Formula & Space group & Case & Method & Remark & Computed E_gap [eV] & measured \\
\hline
tetragonal Ga2InP3 & I-4m2, tetragonal & +1.2% biaxial strain in the (001) plane & HSE06 hybrid DFT & - & 1.98 & - \\
tetragonal SnMnLi2Se4 & I-4, tetragonal & +1.5% biaxial strain in the (001) plane & SCAN & - & 1.85 & unstrained SnMnLi2Se4 (orthorhombic): band gap 2.03 eV \\
monoclinic Ga4La4SeS & C2/m, monoclinic & - & HISS+SOC & - & 0.00 & - \\
Sc4As3S & Cmmm & - & HISS+SOC & - & 0.00 & - \\
rhombohedral AgLuSSe & R-3m, rhombohedral & +3% biaxial strain in the (11-20) plane, other dimensions held & HSE06 hybrid DFT & - & 2.12 & - \\
monoclinic ZnCdMg2Se2S2 & C2, monoclinic & - & DD-r2SCANH & - & 3.71 & - \\
trigonal SnHf2S2Se4 & P3m1, trigonal & +3% biaxial strain in the (0001) plane & HISS & - & 1.56 & - \\
tetragonal GaIn4P4As & I-4m2, tetragonal & at 2 GPa & HSE06 hybrid DFT & - & 1.40 & - \\
rhombohedral MgCd4SeTe4 & R3m, rhombohedral & - & HSE06 hybrid DFT & - & 1.40 & - \\
tetragonal Zn2Mg3O5 & I4/mmm, tetragonal & at 6 GPa & evGW0@r2SCAN & - & 5.11 & - \\
ZnNi2Cu3 & P6/mmm & on the lattice of MgNi2Cu3 & WC & - & 0.00 & - \\
ilmenite-type lithium metatantalate & - & - & r2SCAN meta-GGA & - & 5.00 & LiTaO3 (R3c): band gap 4.71 eV (UV absorption edge) \\
trigonal Mn3Hg3Se4Te2 & P3m1, trigonal & - & r2SCAN meta-GGA & not the ground state & 0.00 & - \\
rhombohedral BiLu2SbO6 & R3, rhombohedral & - & r2SCAN meta-GGA & - & 3.63 & - \\
cubic cobalt arsenide sulfide & P2_13, cubic & on the lattice of RhAsS & GLLB-SC & - & 1.10 & unstrained CoAsS (cobaltite, Pca21): band gap 0.5 eV \\
triclinic Zn2Cd2Mg2SeS5 & P1, triclinic & - & DFT (PBEsol) & - & 1.84 & - \\